## (0001) rhombohedral Fe3Ir surface (space group R-3m), 3.4 Å film
HSE06 results
theoretical band gap: 0.00 eV

## monoclinic Pd7SnPb7 (space group Pm)
PBEsol results
density of states within about 0.4 eV of the Fermi level: 0.477 states/eV per atom
energy of mixing from Pd7Sn8 and Pd7Pb8 in the P2/m structure: 8.475 meV/atom

## Th2S2SeH2 (space group R-3m), sheet, 3 layers
r²SCAN+rVV10 results
theoretical smallest direct gap: 3.110 eV

## tetragonal LaRuIrP2 (space group P4/nmm), H_i^0 defect, 30-atom cell
MS-PBEl results
density of states within about 0.4 eV of the Fermi level: 0.349 states/eV per atom

## rhombohedral Y8GeTe3Se3 (space group R-3m), S_Te defect, 1 in 6
LDA results
remark: doubtful: it includes the strain energy of another functional's geometry
substitution energy: -1.51 eV

## orthorhombic Ni2SnAs (space group Pmmn), Ge_Sn defect, 1 in 8
optB88-vdW results
remark: doubtful: it includes the strain energy of another functional's geometry
substitution energy: 0.00 eV

## Pt5In, thin film exposing the (010) face, about 12 Å thick, with Ni for the outermost Pt
r²SCAN results
density of states within about 0.2 eV of the Fermi level: 0.882 states/eV per atom
spin polarisation near the Fermi level: -57.22 %
largest spin moment on one atom: 0.841 μB

## monoclinic GeS2 (germanium disulphide) (space group Pc), Br_S defect (site 7 of 12), 1 in 24
PBEsol results
theoretical widest gap near the Fermi level: 0.970 eV
theoretical gap between filled and empty levels: 0.000 eV
lab value: undoped GeS2 (phase not stated): band gap 3.4 eV

## tetragonal La4Ag3Cu (space group P4/mmm)
PBEsol results
volume: 25.5 Å³/atom

## monoclinic Sn3Ge4Se2Te5 (space group Cm)
r²SCAN results
lattice constant a: 7.863 Å
lattice constant b: 4.243 Å
lattice constant c: 24.51 Å
β of the conventional cell: 98.37 °

## tetragonal SrMg2Ag4 (space group I4/mmm)
HSE06 results
remark: doubtful
density of states within about 0.2 eV of the Fermi level: 0.293 states/eV per atom

## (010) monoclinic MnRh3Pt surface (space group P21/m), 3.8 Å film
PET-OMat-S (machine-learned potential) results
remark: not the ground state
surface energy: 2.28 J/m2

## (001) monoclinic IrSiTe surface (space group P21/c), 8.7 Å film
PBEsol results
surface energy: 1.23 J/m2

## tetragonal IrCoAl2 (space group P4/mmm)
SevenNet-0 (machine-learned potential) results
volume: 12.6 Å³/atom

## tetragonal NaAgZnSnS4 (space group I-4)
HSE06 results
energy of mixing from Ag2ZnSnS4 and Na2ZnSnS4 in the I-42m structure: -1.711 meV/atom

## (001) monoclinic NiV2S4 surface (space group C2/m), 15.6 Å film
PBEsol results
work function: 5.24 eV

## rhombohedral Be2H4BNO3F2 (space group R3)
LDA results
theoretical widest gap near the Fermi level: 5.992 eV
theoretical gap between filled and empty levels: 5.992 eV
lab value: Be2H4BNO3F2 (R32): optical gap 8.12 eV (UV absorption edge)

## GaAlNP (space group Pmn21), neutral N interstitial, 32-atom cell
PBEsol results
remark: doubtful: the moment doesn't fit the electron count, so bands are partly filled on this k-mesh
net spin moment of the cell: 0.780 μB
largest spin moment on one atom: 0.108 μB

## YB4 (space group P4/mbm), Ca substituting for Y, 1 in 8
r²SCAN+rVV10 results
density of states within about 0.4 eV of the Fermi level: 0.116 states/eV per atom

## rhombohedral Sc2Te3 (scandium sesquitelluride) (space group R-3), (11-20) slab, 14.1 Å film
EV93 results
ionization potential: 5.15 eV

## trigonal Rb2PuCl6 (space group P-3m1)
PBEsol+SOC results
largest spin moment on one atom: 3.837 μB
largest orbital moment on one atom, in size: 3.090 μB

## rhombohedral ScIn3S6 (space group R3), Sb_S defect (site 2 of 2), 1 in 18
r²SCAN results
lattice constant a: 6.566 Å
lattice constant c: 18.05 Å
mean distance from the doped site to its 4 nearest neighbours: 2.893 Å
change in volume per atom: 2.835 %

## (001) monoclinic Sr2TaN3 surface (space group C2/c), 6.2 Å film
PBEsol results
surface energy: 0.95 J/m2

## tetragonal MgCr5Se8 (space group I-4m2)
HSE06 results
largest spin moment on one atom: 3.589 μB